NaNbCl6 (P21/c): calculated and measured properties

Volume
- calculated, MACE-MPA-0+D3(BJ) (machine-learned potential): 26.08 Å³/atom
- calculated, r2SCAN+D3(BJ): 25.29 Å³/atom
- calculated, r2SCAN+rVV10: 25.06 Å³/atom
- calculated, PBE+D3(BJ): 25.58 Å³/atom
- experiment: 26.04 Å³/atom (diffraction)